DFT results

NaAlSe2 (space group I-42d) / r²SCAN / hole effective mass (harmonic mean over directions): 0.640 m_e
C10H4Cl2N4S4 (space group P2_1/c) / HISS / me*: 1.28 m_e
Cu4CoAl5 (space group P4/mmm) / GGA-PBEsol / atomic volume: 12.6 Å3/atom
Cs2CaCu2S4 (space group C2/m) / HSE / calculated band gap: 0.00 eV
La2Rh4NiAs3 (space group P-4m2) / MACE-MPA-0 (machine-learned potential) / atomic volume: 18.2 Å3/atom
W6IrRh (space group Pm-3) / MACE-MPA-0 (machine-learned potential) (remark: without LO-TO splitting) / highest optical phonon frequency at Γ: 146 cm⁻¹
PbSrPBr (space group R3m) / N12 / softest optical mode frequency at q = 0 (negative if unstable): 60.64 cm⁻¹
TlScF6 (space group R-3) / HSE / calculated lowest direct band-gap energy E_dir: 6.489 eV / Voigt–Reuss–Hill shear modulus: 16.82 GPa / VRH-averaged elastic modulus E: 33.41 GPa / elastic stiffness constant C11: 32.50 GPa / elastic stiffness constant C12: -14.69 GPa / elastic stiffness constant C13: 9.21 GPa
Bi2GeN (space group P63/mmc) / LDA / average DOS within approximately ±0.2 eV of the Fermi level: 0.409 states/eV per atom
Zn2In2As2SeS (space group Pm), [100]–[010] shear strain: +1.12% / PBE0 / calculated band gap: 1.53 eV
hexagonal WSi2 (space group P6222), +0.8% uniaxial strain along [1-100] / HSE / calculated band gap: 0.39 eV [measured: WSi2 (hexagonal, P6222): band gap 0.4 eV (film, from temperature dependence of resistivity, resistivity versus temperature)]
BaB2O4 (space group R3c) / r²SCAN / calculated band gap: 5.46 eV [measured: band gap 6.43 eV (β, single crystal, 298 K, direct)]
Ba2SnTe3 (space group C2/c), ε_biax = +1.5% in the (001) plane, all other strains zero / B1WC / calculated band gap: 2.50 eV
BiP (space group R3m), at 0.5 gigapascals / r²SCAN / relative enthalpy ΔH vs. the C2/m polymorph: -7.09 meV/atom
α-TeO2 (space group P41212) / DD-RSH-CAM / calculated lowest direct band-gap energy E_dir: 4.840 eV / median of the optical transition energies: 8.149 eV [measured: smallest direct gap 3.79 eV (alpha-TeO2 (paratellurite), powder, diffuse reflectance spectroscopy)]
WOBr4 (space group I4), -2.25% biaxial strain in the (001) plane / rev-vdW-DF2 / hole effective mass (harmonic mean over directions): 0.642 m_e / strain energy per atom: 3.046 meV/atom / average in-plane stress (σxx + σyy)/2 (tensile > 0): -0.805 GPa
Al4Zr2C5 (space group R-3m), +1% uniaxial strain parallel to [1-100] / SevenNet-0 (machine-learned potential) / strain energy per atom: 1.013 meV/atom / axial stress under uniaxial loading (tensile positive): 2.671 GPa
ZnPbP2 (space group Aem2) / PET-OMat-S (machine-learned potential) (remark: without LO-TO splitting) / highest optical phonon frequency at Γ: 314 cm⁻¹
HgMg4O5 (space group I4/mmm) / GGA-PBEsol / atomic volume: 10.8 Å3/atom
Zr2AgGa3 (space group R-3m) / PET-OMat-S (machine-learned potential) / Voigt–Reuss–Hill shear modulus: 65.83 GPa / VRH-averaged elastic modulus E: 164.2 GPa / elastic stiffness constant C11: 193.4 GPa / elastic stiffness constant C12: 57.20 GPa / elastic stiffness constant C13: 65.46 GPa / elastic stiffness constant C33: 214.5 GPa
YNi2B2C (space group I4/mmm), +4.5% shear strain between [001] and [100] / r²SCAN / calculated band gap: 0.00 eV [measured: unstrained YNi2B2C (I4/mmm): band gap 0 eV (a metal, no gap)]
BaPtCdGa2 (space group I-4m2), -0.75% uniaxial strain parallel to [110] / MACE-MPA-0 (machine-learned potential) / strain energy per atom: 0.185 meV/atom / axial stress under uniaxial loading (tensile positive): -0.344 GPa
HfAl3C2N2 (space group C2/m) / r²SCAN / formation energy per atom: -0.54 eV/atom
Am (space group I4/mmm) / WC / total magnetic moment per atom: 0.00 μB per atom
Ge2S2TeSe (space group Pmc2_1) / rev-vdW-DF2 / average DOS within approximately ±0.4 eV of the Fermi level: 0.304 states/eV per atom
delta-Ni2Al3 (space group P-3m1) / AM05 / atomic volume: 13.5 Å3/atom
RbNaPb2P2 (space group P3m1) / r²SCAN / calculated band gap: 0.65 eV
TaCoIr (space group Cmcm), cell parameters taken from TaCoNi / GGA-PBEsol / average DOS within approximately ±0.2 eV of the Fermi level: 0.769 states/eV per atom
CuPS3 (space group P42/mnm) / N12-SX / calculated band gap: 2.39 eV [measured: band gap 2.2 eV (298 K, UV-vis diffuse reflectance)]
In3Al2As5 (space group R3m) / r²SCAN / median of the optical transition energies: 4.254 eV
TiNbRh6Pb4 (space group Cmmm) / r2SCAN+SOC / average DOS within approximately ±0.4 eV of the Fermi level: 0.717 states/eV per atom
RuRh2Al3 (space group P4/mmm) / MACE-MPA-0 (machine-learned potential) / B0: 202 GPa